First-principles data

When Ta₂BaF₆ (P3̄1m, no. 162) is calculated with SevenNet-l3i5 (machine-learned potential) (remark: without LO-TO splitting), the highest optical phonon frequency at Γ is 492 1/cm.

We ran SevenNet-l3i5 (machine-learned potential) on BiIrSr₂O₆ (P1̄, no. 2) (remark: not the ground state; without LO-TO splitting) and found that its highest optical phonon frequency at Γ is 625 1/cm.

When TeSe₂ (R3̄m, no. 166) (+1% [11̄00] uniaxial strain) is calculated with rev-vdW-DF2 (remark: without LO-TO splitting), the highest optical phonon frequency at Γ is 208 1/cm.

When RuAgNb (P6₃/mmc, no. 194) is calculated with HSE06 (remark: without LO-TO splitting), the highest optical phonon frequency at Γ is 232 1/cm.

When SnPbSe₂ (R3m, no. 160) is calculated with HSE06 (remark: without LO-TO splitting), the highest optical phonon frequency at Γ is 167 1/cm.

When PdTi₂Sb₃ (P4̄m2, no. 115) is calculated with HSE06 (remark: without LO-TO splitting), the highest optical phonon frequency at Γ is 226 1/cm.

When ordered GaAs₀.₆Sb₀.₄ (I4̄m2, no. 119) is calculated with r²SCAN (remark: without LO-TO splitting), the highest optical phonon frequency at Γ is 261 1/cm.

When CrRh4 (I4/m) (+1% uniaxial strain along [100], other dimensions held) is calculated with SevenNet-0 (machine-learned potential) (remark: without LO-TO splitting), the highest optical phonon frequency at Γ is 193 1/cm.

We ran EAM (force field) on Ag₃Ti (P6₃/mmc, no. 194) (remark: without LO-TO splitting) and found that its highest optical phonon frequency at Γ is 218 1/cm.

We ran r2SCAN+D3(BJ) on AcMgGeBr (R3̄m, no. 166) (remark: without LO-TO splitting) and found that its highest optical phonon frequency at Γ is 281 1/cm.

When AuI (P-3m1) is calculated with PBEsol+D3(BJ) (remark: without LO-TO splitting), the highest optical phonon frequency at Γ is 129 1/cm.

When SiSn (R-3m) is calculated with PET-OMat-S (machine-learned potential) (remark: without LO-TO splitting), the highest optical phonon frequency at Γ is 437 1/cm.

When TiGe₂O₆ (P3̄1m, no. 162) (same cell size and shape as ZrGe₂O₆) is calculated with r²SCAN (remark: without LO-TO splitting), the highest optical phonon frequency at Γ is 670 1/cm.

We ran rVV10 on CaMgVI6 (P312) (-1% biaxial strain in the (0001) plane) (remark: without LO-TO splitting) and found that its highest optical phonon frequency at Γ is 223 1/cm.

We ran SevenNet-l3i5 (machine-learned potential) on CuNiZrSi₂ (I4̄m2, no. 119) (remark: without LO-TO splitting) and found that its highest optical phonon frequency at Γ is 496 1/cm.

When SrBa₂Sb₂ (P3̄m1, no. 164) is calculated with PBEsol (remark: without LO-TO splitting), the highest optical phonon frequency at Γ is 118 1/cm.

When RuRh2Pt (I-4m2) is calculated with SevenNet-0 (machine-learned potential) (remark: without LO-TO splitting), the highest optical phonon frequency at Γ is 161 1/cm.

We ran PBEsol on Zn₂PdBa (R3̄m, no. 166) (same cell size and shape as BaCuZn₂) (remark: without LO-TO splitting) and found that its highest optical phonon frequency at Γ is 213 1/cm.

When ordered Sn₀.₂₅Ge₀.₁₂₅Si₀.₆₂₅ (P3m1, no. 156) is calculated with r²SCAN (remark: without LO-TO splitting), the highest optical phonon frequency at Γ is 459 1/cm.

When TiZr₃O (Pm3̄m, no. 221) is calculated with r²SCAN (remark: without LO-TO splitting), the highest optical phonon frequency at Γ is 492 1/cm.

We ran PBEsol on InPdRhY (F4̄3m, no. 216) (remark: without LO-TO splitting) and found that its highest optical phonon frequency at Γ is 182 1/cm.

We ran MACE-MPA-0 (machine-learned potential) on GaMn₂Ti (Fm3̄m, no. 225) ((001)-plane biaxial strain: +1.2%) (remark: without LO-TO splitting) and found that its highest optical phonon frequency at Γ is 242 1/cm.

When In₄AsPBi₂ (I4̄, no. 82) ((001)-plane biaxial strain: -0.75%) is calculated with PET-MAD-S 1.6 (machine-learned potential) (remark: without LO-TO splitting), the highest optical phonon frequency at Γ is 294 1/cm.

We ran r2SCAN+D4 on Bi₃O₄Cl (P4/mmm, no. 123) (same cell size and shape as Bi₃O₄Br) (remark: without LO-TO splitting) and found that its highest optical phonon frequency at Γ is 504 1/cm.

When cesium hexafluoroosmate(V) (R3̄, no. 148) (-3% [11̄00] uniaxial strain) is calculated with r²SCAN (remark: without LO-TO splitting), the highest optical phonon frequency at Γ is 676 1/cm.

In the lab, BaSi2 (orthorhombic, Pnma) shows a highest zone-centre phonon of 486 cm⁻¹ (film, Raman microscopy). When barium disilicide (P6/mmm, no. 191) is calculated with r²SCAN (remark: without LO-TO splitting), the highest optical phonon frequency at Γ is 431 1/cm.

We ran r²SCAN on ZrVSb (I4/mmm) (remark: without LO-TO splitting) and found that its highest optical phonon frequency at Γ is 286 1/cm.

When RuCu3Al2 (Cmmm) (on the lattice of NiCu3Al2) is calculated with SevenNet-0 (machine-learned potential) (remark: without LO-TO splitting), the highest optical phonon frequency at Γ is 349 1/cm.

We ran r²SCAN on YCa₂Ba (P4/mmm, no. 123) (remark: without LO-TO splitting) and found that its highest optical phonon frequency at Γ is 154 1/cm.

We ran HSE06 on C49 TiSi2 (Cmcm) (+2% biaxial strain in the (100) plane) (remark: without LO-TO splitting) and found that its highest optical phonon frequency at Γ is 456 1/cm.

When CoCu₂Ru₂ (Immm, no. 71) (same cell size and shape as Ru₂Rh₂Co) is calculated with PET-OMat-S (machine-learned potential) (remark: without LO-TO splitting), the highest optical phonon frequency at Γ is 232 1/cm.

When Ga₃BN₂As₂ (Cm, no. 8) is calculated with r²SCAN (remark: without LO-TO splitting), the highest optical phonon frequency at Γ is 811 1/cm.